Computed values

Calculations on Sr$_3$Mn$_2$O$_5$ in Immm, no. 71 with PBE+U yield a cell volume per atom of 15.3 A^3/atom.
With PET-MAD-S 1.6 (machine-learned potential), we obtain for TiCoNiSi$_6$ in P3m1, no. 156 a cell volume per atom of 13.9 A^3/atom.
With PET-OMAD-S (machine-learned potential), we obtain for potassium nitrate phase IV in Pnma, no. 62 a cell volume per atom of 15.7 A^3/atom. Experiment gives KNO3 (Pnma) a volume of 15.96 Å³/atom (298 K, diffraction).
Calculations on NiTi$_2$S$_4$ in C2/m, no. 12 with revPBE yield a cell volume per atom of 16.7 A^3/atom.
Calculations on WSSe in P-6m2, no. 187 with GFN1-xTB (tight binding) yield a cell volume per atom of 17.9 A^3/atom.
With PBE, we obtain for Zn$_5$S$_2$Se$_3$ in I-4m2, no. 119 (+1.5% equibiaxial strain in (100)) a cell volume per atom of 22.6 A^3/atom.
With PBEsol, we obtain for Ag$_5$CuSn$_2$ in Pmm2, no. 25 (+1.5% equibiaxial strain in (001)) a cell volume per atom of 17.7 A^3/atom.
Calculations on Co$_3$Ni$_3$P$_2$As$_4$ in Cm, no. 8 (+1.6% equibiaxial strain in (010)) with PBEsol yield a cell volume per atom of 13.1 A^3/atom.
With r²SCAN, we obtain for SnPbZr$_2$O$_6$ in Pmm2, no. 25 a cell volume per atom of 14.5 A^3/atom.
Calculations on Ga$_2$AlNAs$_2$ in Imm2, no. 44 with r2SCAN+rVV10 yield a cell volume per atom of 17.9 A^3/atom.
Calculations on Ti$_3$V$_2$S$_2$Se$_8$ in P3m1, no. 156 with PBE+D3(BJ) yield a cell volume per atom of 19.3 A^3/atom.
With PET-OMAD-S (machine-learned potential), we obtain for Pt$_2$Pb$_7$Sn in Cm, no. 8 a cell volume per atom of 26.4 A^3/atom.
With PET-OMat-S (machine-learned potential), we obtain for HfGeTi$_2$O$_8$ in P422, no. 89 a cell volume per atom of 10.1 A^3/atom.
Calculations on cobalt (Co) in Fm-3m, no. 225 with RPBE yield a cell volume per atom of 11.3 A^3/atom. When Co (Fm-3m) is measured, the volume is 11.17 Å³/atom (diffraction).
Calculations on NaAuZnO$_2$ in I4mm, no. 107 (at 7.5 gigapascals) with PET-OMAD-S (machine-learned potential) yield a cell volume per atom of 13.0 A^3/atom.
With PBEsol, we obtain for tetragonal strontium hafnate in I4/mcm, no. 140 a cell volume per atom of 13.4 A^3/atom.
With MACE-MPA-0 (machine-learned potential), we obtain for Mg$_5$ZnO$_6$ in P-3m1, no. 164 a cell volume per atom of 9.7 A^3/atom.
With LDA, we obtain for GeSiO$_4$ in C222$_1$, no. 20 a cell volume per atom of 13.2 A^3/atom.
Calculations on HfSi$_4$C$_4$Sn in R3m, no. 160 with rev-vdW-DF2 yield a cell volume per atom of 13.2 A^3/atom.
Calculations on Sr2NbTiO6 in P4/mmm (+4.5% biaxial strain in the (100) plane) with LDA yield a cell volume per atom of 13.0 A^3/atom.
Calculations on Sr$_2$FeTaO$_6$ in P4/mmm, no. 123 with SevenNet-l3i5 (machine-learned potential) yield a cell volume per atom of 13.1 A^3/atom. Experiment gives Sr2FeTaO6 (P21/c) a volume of 12.57 Å³/atom (diffraction).
With PBEsol, we obtain for TiMoN$_2$O$_2$ in C2/m, no. 12 a cell volume per atom of 12.4 A^3/atom.
With LDA, we obtain for In$_2$PSb in P-4m2, no. 115 a cell volume per atom of 29.1 A^3/atom.
With WC, we obtain for InGa$_3$N$_2$As$_2$ in Pm, no. 6 (uniaxial [010] strain of +0.5%) a cell volume per atom of 18.1 A^3/atom.
Calculations on Fe$_3$PtPdNi in Amm2, no. 38 (uniaxial [100] strain of -0.8%) with PBE yield a cell volume per atom of 13.1 A^3/atom.
Calculations on cubic tungstic oxide (+1.6% equibiaxial strain in (111)) with PBE yield a cell volume per atom of 14.3 A^3/atom. When unstrained WO3 (P21/c) is measured, the volume is 13.22 Å³/atom (diffraction).
With PBEsol, we obtain for SnSi$_2$ in Fm-3m, no. 225 a cell volume per atom of 22.6 A^3/atom.
With PBE+D3+SOC, we obtain for CdHgS$_2$ in R3m, no. 160 a cell volume per atom of 25.0 A^3/atom.
With r²SCAN, we obtain for lutetium pyrosilicate (Lu$_2$Si$_2$O$_7$) in Fd-3m, no. 227 (uniaxial [110] strain of -1%) a cell volume per atom of 9.8 A^3/atom. As measured, unstrained Lu2Si2O7 (C2/m) has a volume of 12.51 Å³/atom (293 K, diffraction).
With PBE+D3(BJ), we obtain for silver aluminium telluride (AgAlTe$_2$) in Amm2, no. 38 (at 1 gigapascals) a cell volume per atom of 25.3 A^3/atom. As measured, AgAlTe2 (I-42d) at ambient pressure has a volume of 29.31 Å³/atom (diffraction).
With r²SCAN, we obtain for Ti$_2$CuAl in Cmmm, no. 65 a cell volume per atom of 15.1 A^3/atom.
With PBE, we obtain for CuCo$_4$AlSe$_8$ in F-43m, no. 216 a cell volume per atom of 18.6 A^3/atom.